Simulation summary

crystal	space group	case	theory	volume [Å^3/atom]	experiment
sodium bismuth sulfide	R-3m, #166	-	PET-OMAD-S (machine-learned potential)	29.9	-
Ba4GeP	P4/mmm, #123	-	HISS	40.3	-
ordered ZrTiGe0.5Si0.5	P4mm, #99	-1% (001) biaxial strain	HISS	17.5	-
hexagonal barium bromide	-	-1.5% [1-100] uniaxial strain	DFT-PBEsol	32.4	unstrained BaBr2 (Pnma): volume 33.90 Å³/atom (diffraction)
HfNbSe2Te2	P-3m1, #164	-	HSE06+D3(BJ)	23.5	-
LaRu2Si2B	P4/mmm, #123	-	DFT-r2SCAN	15.6	-
LuMoO4Br	P-1, #2	-	DFT-r2SCAN	17.2	-
HfSn2Se6	P-3m1	-	rev-vdW-DF2	26.6	-
LaYV2O8 (lanthanum yttrium vanadium oxide)	I-4, #82	-	DFT-PBEsol	12.4	-
3R-tungsten disulfide	-	-	optB88-vdW	18.3	volume 17.74 Å³/atom (diffraction)
TaSbO5	P4/n, #85	-	DFT-r2SCAN	13.4	-
orthorhombic lanthanum gallate	Pnma, #62	-1.5% (001) biaxial strain	DFT-PBEsol	11.5	unstrained LaGaO3 (Pnma): volume 11.78 Å³/atom (diffraction)
Mg-Sc-Cu-Ga compound MgScCu2Ga2	P-3m1, #164	-	DFT-PBEsol	15.7	-
silver tetracyanoborate	P-43m, #215	-	DFT-r2SCAN	18.9	-
Sc-Ni-In compound ScNi4In	F-43m, #216	-	DFT-r2SCAN	13.3	-
ordered Ga0.75Al0.25As	P-4m2, #115	-	DFT-r2SCAN	22.8	-